formula, space group, method, result, measured
ZnNiTe, F-43m, r2SCAN+rVV10, density ρ 8.03 g cm⁻³; energy relative to competing phases 156 meV per atom; energy of cohesion 3.23 eV atom⁻¹; N(EF) 0.26 per eV per atom, -
Ca2Li5N7Zr3, "R3m, no. 160", r2SCAN, enthalpy of formation -1.30 eV atom⁻¹, -
Cl4Cu3O, "P2/c, no. 13", rev-vdW-DF2, enthalpy of formation -0.61 eV atom⁻¹, -
EuGa, "Cmcm, no. 63", PBE, V/N 27.2 Å^3/atom, EuGa (P-1): volume 27.53 Å³/atom (diffraction)
TlIrSe2, R-3m, r2SCAN, magnetic moment per atom 0.00 μB per atom, -
BrCl3OSe, "P1, no. 1", optB86b-vdW, V/N 26.6 Å^3/atom, -
Ca4VO5, R-3m, r2SCAN, magnetic moment per atom 0.00 μB per atom, -
Cu2GeLi, "Fm-3m, no. 225", PBE, V/N 12.9 Å^3/atom, volume 12.78 Å³/atom (diffraction)